Calculated properties

compound; symmetry; system; functional; calculated band gap [eV]; observed
O5 Ta2; Pmmn, no. 59; -; DFT (r2SCAN); 2.7; O5 Ta2 (Amm2): band gap 4.0 eV (powder, diffuse reflectance)
Se2 Sn1 Zn1; Imma, no. 74; -; optB88-vdW; 0.0; -
ordered Ge0.375Si0.625; R3m, no. 160; -; hybrid DFT (HSE06); 1.2; -
S1 Se2 Sn4 Te1; Pmm2, no. 25; -2% (001) biaxial strain; optB88-vdW; 0.0; -
N3 Nb2 Ta1; P21/m, no. 11; +2% [001] uniaxial strain; WC; 0.0; -
Ge2 Hf1 O8 Zr1; P422, no. 89; -2.4% (001) biaxial strain; HSE06@PBE; 5.7; -
In2PCl; P-6m2; at 1 GPa; r2SCAN+rVV10; 0.5; -
Al2 Br3 Cl3 Cs2; Fmm2, no. 42; -; HSE06@PBE; 2.0; -
ordered Mg0.2Zn0.8O; I-4, no. 82; +2% (001) biaxial strain; HSE06@PBE; 2.9; Mg0.2Zn0.8O (alloy, wurtzite, P63mc): optical gap 3.75 eV (film, 300 K, nominal composition, Mg fraction 0.1725 by EDX, Tauc plot of absorption)
Br1 I1 Mg1; P3m1, no. 156; -; PBE+D3(BJ); 3.2; -
Bi2 Se3; Pnma, no. 62; (010)-plane biaxial strain: -2.4%, cell clamped out of plane; HSE06@PBE; 1.2; unstrained Bi2 Se3 (quintuple-layer structure, R-3m): band gap 0.3 eV (ARPES)
CaYGaO4; I4mm; -; DFT-LDA; 3.7; -